Calculated properties

With r2SCAN, we obtain for orthorhombic potassium metatitanate in Cmcm an average volume per atom of 16 Å³/atom.
As measured, BaMnGaF7 (C2/c) has a volume of 13.45 Å³/atom (293 K, diffraction). With r2SCAN+U, we obtain for monoclinic BaMnGaF7 in C2/c an average volume per atom of 13 Å³/atom.
With r2SCAN+rVV10, we obtain for cubic Ba4Sb3 in I-43d an average volume per atom of 41 Å³/atom.
Calculations on cubic BaAu4Sn12 in Im-3 with r2SCAN yield an average volume per atom of 27 Å³/atom.
Calculations on MgPt6Cu in Fm-3m with r2SCAN yield an average volume per atom of 15 Å³/atom.
With r2SCAN, we obtain for monoclinic AuO in P21/c an average volume per atom of 15 Å³/atom.
Calculations on rhombohedral Ba4Nb2WO12 in R-3m with r2SCAN yield an average volume per atom of 14 Å³/atom.
With r2SCAN, we obtain for triclinic Na4MnO4 in P-1 an average volume per atom of 13 Å³/atom.
With HSEsol, we obtain for triclinic Hf3SnO8 in P-1 an average volume per atom of 11 Å³/atom.
Calculations on orthorhombic TbFe6Ga6 in Immm with r2SCAN yield an average volume per atom of 14 Å³/atom.
Calculations on rhombohedral BaSrCuSi in R3m with PBEsol yield an average volume per atom of 32 Å³/atom.
With r2SCAN+U, we obtain for O1-NiO2 in P-3m1 (no spin) an average volume per atom of 10 Å³/atom.
Calculations on triclinic LiAg7Ga8O16 in P1 with r2SCANh yield an average volume per atom of 13 Å³/atom.
With r2SCAN+rVV10, we obtain for tetragonal Ni5SbTe2 in I4/mmm an average volume per atom of 17 Å³/atom.
With r2SCAN+rVV10, we obtain for Cu2MoO4 in Fddd an average volume per atom of 14 Å³/atom.
As measured, Al5C3N (P63mc) has a volume of 11.22 Å³/atom (diffraction). Calculations on hexagonal Al5C3N in P63mc with r2SCAN yield an average volume per atom of 11 Å³/atom.